Calculated properties

tsumoite (BiTe) / HSE03 (remark: doubtful: the step to a band edge, which was taken from another method's bands, may not hold here) / calculated gap between filled and empty levels: 0.000 eV
tetragonal scheelite BiVO₄, neutral vanadium vacancy (Vac_V), 24 atoms per supercell / r²SCAN / mean outward shift of the defect site's first shell of neighbours: 0.579 Å / largest shift of a host atom: 0.717 Å
In3PAs2 [Imm2], (010) surface, 19.0 Å film / WC / electron affinity: 4.17 eV
Al, (001) slab, around 10 angstroms thick, outermost aluminum swapped out for nickel / rSCAN / work function: 4.54 eV
Sn₅GeC₆ [P31m] / HSE06@PBE / calculated band gap: 2.05 eV
Zr₂GeSi₃N₈ [Pm] / PBE / formation energy: -0.93 eV/atom
Cu₂GaScO₄ [P3̄m1], neutral O vacancy (V_O) (next to 1 Cu), relative to the pure elements, supercell of 32 atoms / PBEsol / formation energy: 5.57 eV
A-Gd₂O₃(0001) surface, d_slab = 17.5 Å / PBE / largest spin moment on one atom: 6.884 μB
In₂Ga₂P₃Bi(010) surface [Cm], d_slab = 8.2 Å / PBEsol / ionization potential: 4.78 eV
Cs₄IBr₃ [Im3̄m] / PBE / volume: 44.8 Å³/atom
SnGe₅Si₂ [P3m1], As at the Si position (As_Si) (site 2 of 2), 1/8 substitution / PET-OMAD-S (machine-learned potential) / substitution energy: 0.31 eV
BaCu₂As₂, (101) slab, thickness ≈ 8 Å, indices referred to the ordered cell, Sb substituted for the outermost As / LDA (remark: doubtful) / work function: 4.82 eV
Y₂C, (112̄0) slab, roughly 7 angstroms thick / r2SCAN+rVV10 / density of states within about 0.2 eV of the Fermi level: 0.724 states/eV per atom
YScInN₃, (010) slab, thickness ≈ 7 Å, indices referred to the ordered cell, La substituted for the outermost Y / HSE06 / electron affinity: 1.73 eV
CoMgZn₃O₅ [Imm2] / MACE-MPA-0 (machine-learned potential) / shear modulus (Hill average): 62.62 GPa / Young's modulus (Hill average): 166.3 GPa / highest zone-centre vibration of the computed cell: 473.3 cm⁻¹ / energy of mixing from CoZn4O5 and CoMg4O5 in the Immm structure: -1.935 meV/atom
ZrSnSi₂O₈ [Immm] / rigid-ion Morse (force field) / highest zone-centre vibration of the computed cell: 1010 cm⁻¹ / energy of mixing from SnSiO4 and ZrSiO4 in the Cmmm structure: 2.254 meV/atom
fluorite CaF₂(111) surface, d_slab = 15.6 Å / HSE06 / electron affinity: 1.08 eV
HfSn₂SSe₅ [Cm] / rev-vdW-DF2 / formation energy: -0.68 eV/atom
FeCo₂(001) surface [I4/mmm], d_slab = 15.9 Å / PBEsol / density of states within about 0.2 eV of the Fermi level: 1.113 states/eV per atom / spin polarisation near the Fermi level: -66.20 % / largest spin moment on one atom: 2.547 μB
FeNiB₂(010) surface [Amm2], d_slab = 8.6 Å / PBEsol / magnetic moment: 0.25 μB/atom
SiSn(010) surface [Cm], 4.2 Å film with H-terminated surfaces / PET-MAD-S 1.6 (machine-learned potential) / surface energy relative to the bulk and H2 molecules: 0.358 J/m²
tungstenite (WS₂) [P6₃/mmc], 2D slab, number of layers: 2 / PW91 / ionization potential: 5.40 eV [experiment: WS2 (R3m): ionisation energy 5.74 eV (film, 1 layer)]
TiNb2TaC4 [P2/m], W substituting for Ta, 1 in 4 / AM05 (remark: doubtful: it includes the strain energy of another functional's geometry) / substitution energy: 1.54 eV
In₃Se₂S [Cm] / optB88-vdW / electron effective mass: 0.10 m_e